First-principles data

formula  symmetry  case  functional  remark  theoretical lowest direct band-gap energy E_dir [eV]  measured
lead zinc sulfide PbZnS2  Cm  (010)-oriented surface, 5.7 Å thin film  RPBE  doubtful: the cells may differ in a second way, such as a distortion that only some of them made, so their differences needn't come from the stated change  0.986  -
ordered Cd0.5Zn0.5S  R3m  -  PBE0@PBE  -  2.954  -
CCsN  Amm2  (010)-oriented surface, 14.4 Å thin film  GGA-PBEsol  -  4.600  -
As2Ga2InSb  P3m1  (11-20)-oriented surface, 6.4 Å thin film  r²SCAN  -  0.881  -
In2SeS  P3m1  sheet, 1 layer  HSE06@PBE  -  2.533  -
ordered LiCl0.75Br0.25  R-3m  -  HSE06  -  6.321  -
AgP2BiSe6  R-3  sheet, 3 layers  LDA  -  1.238  bulk AgP2BiSe6 (R-3): smallest direct gap 1.67 eV (20 K, micro-thermoreflectance)
zinc-blende Si0.5Ge0.5  F-43m  (110)-oriented surface, 15.7 Å thick hydrogen-passivated film  LDA  -  0.743  -
tantalum oxide Ta2O5  Pmmn  (010)-oriented surface, 19.5 Å thin film  HSE06@PBE  -  3.873  bulk Ta2O5 (Amm2): band gap 4.0 eV (powder, diffuse reflectance)
ordered Mg0.5Zn0.5Se  P6_3mc  (10-10)-oriented surface, 10.8 Å thin film  PBE+D3(BJ)  -  1.909  -
θ-Al2O3  -  (100)-oriented surface, 17.4 Å thin film  SCAN  -  5.168  bulk Al2O3 (α, R-3c): band gap 8.7 eV (single crystal)
ordered In0.5Ga0.5Se  P3m1  two-dimensional crystal, 1-layer-thick film  PBE0@PBE  -  3.113  -